Simulation summary

crystal	space group	case	functional	remark	net magnetic moment μ [μB/atom]	measured
L12 Ni3Ga	-	-	DFT (PBE)	-	0.18	Ni3Ga (Pm-3m): saturation moment per atom = 0.029 μB (doped with 0.1 at.% Fe; printed per Fe atom, magnetization)
β-cobalt	-	(110) surface, film thickness 4.9 Å	DFT (LDA)	-	1.71	-
FeCo6	R-3, #148	-	WC	-	1.72	-
FeCoB2	Pmn21, #31	(100) surface, film thickness 4.5 Å	DFT (PBE)	-	0.37	-
L10 iron platinum	-	-	WC	-	1.60	net moment = 1.7 μB/atom
europium sulfide (EuS)	Fm-3m, #225	-	PW91	-	3.46	saturation moment per atom = 3.4 μB (powder, saturation magnetization extrapolated to 0 K)
NiFe	R-3m, #166	(11-20) surface, film thickness 7.4 Å	DFT (PBE)	-	1.69	-
TiRhCl6	C2, #5	2D sheet, 1L	PBE+D3(BJ)	-	0.12	-
perovskite calcium manganite	Pnma, #62	(100) surface, film thickness 10.6 Å	DFT (LDA)	not the ground state	0.60	-
Mn2SiGe	P21	(100) surface, 13.7 Å film	DFT (PBEsol)	-	0.69	-
La4Mn2FeCoSn4	I-42m	-	DFT (PBE)	-	0.85	-
FePtPd2Ni2	C2, #5	(100) surface, film thickness 6.5 Å	DFT (r2SCAN)	-	1.00	-